Calculated properties

Q: What does PBEsol give for MnCo3Pd (Imm2) (-3.6% biaxial strain parallel to (010), zero out-of-plane strain) (remark: doubtful)?
A: The total magnetic moment per atom is 0.5 μB/atom.

Task: estimate the PBEsol result for CoAg (P3m1).
Answer: total magnetic moment per atom 0.8 μB/atom

Q: What does LDA give for ReFeGe (P63/mmc)?
A: The total magnetic moment per atom is 0.6 μB/atom.

Q: What does r2SCAN give for L12 CrPd3 (Pm-3m)?
A: The total magnetic moment per atom is 0.0 μB/atom.

Q: What does rev-vdW-DF2 give for FeCuO3 (R-3)?
A: The total magnetic moment per atom is 0.0 μB/atom.

Q: What does PBEsol give for SrMnSn (P4/nmm) (under 1 GPa pressure)?
A: The total magnetic moment per atom is 0.0 μB/atom.

Q: What does WC give for CoCu (P-6m2) (at 2 GPa)?
A: The total magnetic moment per atom is 0.8 μB/atom.

Q: What does LDA give for Fe6GaTl (P4/mmm)?
A: The total magnetic moment per atom is 1.7 μB/atom.

Q: What does HSE06 give for L12 Fe3Pt (under biaxial strain of +1% in the (111) plane)?
A: The total magnetic moment per atom is 2.4 μB/atom.
When unstrained Fe0.75Pt0.25 (Pm-3m) is measured, the saturation moment per atom is 2.15 μB.

Task: estimate the PBEsol result for LaCo4Si (Cmmm).
Answer: total magnetic moment per atom 0.5 μB/atom

Task: estimate the PBEsol result for HfCrNb2C4 (C2/m) (spin-polarized, FM).
Answer: total magnetic moment per atom 0.2 μB/atom

Task: estimate the r²SCAN+SOC result for cobalt (Pm-3n).
Answer: total magnetic moment per atom 1.8 μB/atom
Experimentally, Co (phase not stated) has a saturation moment per atom of 1.71 μB (ground state).

Q: What does PBEsol give for Cr2Cu2SbS6 (C2/m) (magnetic configuration: parallel)?
A: The total magnetic moment per atom is 0.5 μB/atom.

Q: What does PBEsol give for TiNbCd8 (P4/m) (remark: doubtful)?
A: The total magnetic moment per atom is 0.3 μB/atom.

Q: What does PBEsol give for UNi2P2 (I4/mmm)?
A: The total magnetic moment per atom is 0.3 μB/atom.

Task: estimate the WC result for CsCl-type CoFe.
Answer: total magnetic moment per atom 2.2 μB/atom
Experimentally, it has a saturation moment per atom of 2.5 μB (0 K).